DFT results

| compound | space group | case | functional | remark | result | experiment |
|---|---|---|---|---|---|---|
| Li2CdCl4 | Fd-3m | - | SevenNet-l3i5 (machine-learned potential) | - | ν_VRH 0.337; longitudinal sound velocity v_l (polycrystalline) 3.942 km/s; speed of sound (shear waves, polycrystal) 1.954 km/s; elastic Debye temperature θ_D 231.1 K | - |
| TiBi2AlO6(11-20) | R-3 | 5.5 Å film | DFT (PBE) | doubtful: it includes the strain energy of another functional's geometry | surface energy γ 0.45 J/m^2 | - |
| Ti3Pb(0001) | P63/mmc | 7.1 Å film | DFT (PBEsol) | - | electron work function 4.23 eV | - |
| Sc8YGaN10 | P2/m | - | DFT (PBEsol) | - | enthalpy of formation -1.84 eV per atom | - |
| boron nitride (BN) | P-6m2 | sheet, 1 layer | DFT-LDA | - | cleavage energy E_cl 0.16 J/m^2 | - |
| C16 Zr2Fe(1 0 1) | - | 8.3 Å film | r2SCAN meta-GGA | - | electron work function 3.71 eV | - |
| SnSiC2 | P63mc | - | MACE-MPA-0+D3(BJ) (machine-learned potential) | - | enthalpy of formation 0.33 eV per atom | - |
| Ti8Mn4BeOs3 | Pm-3m | - | DFT (PBEsol) | - | net magnetic moment μ 0.07 μB/atom | - |
| MgZn3O4 | Pm-3m | neutral oxygen vacancy (next to 6 Zn), 32-atom cell | HSE06@PBE | - | theoretical largest energy gap near the Fermi level 2.490 eV; theoretical energy separation between the highest filled and lowest empty states 2.490 eV | MgZn3O4 (alloy, P63mc): band gap = 3.83 eV (film, optical absorption) |
| MoWN2 | P-6m2 | - | DFT-LDA | - | D(E) averaged from about 0.4 eV below to about 0.4 eV above E_F 0.555 states/eV per atom | - |
| cubic trisodium bismuthide(1 1 0) | - | 10.7 Å film | rev-vdW-DF2 | doubtful: it includes the strain energy of another functional's geometry | surface energy γ 0.38 J/m^2 | - |
| Si6CGe5 | P3m1 | vanadium substituting for silicon (site 6 of 6), 1 in 18 | optB88-vdW | doubtful: it includes the strain energy of another functional's geometry | substitution energy 2.31 eV | - |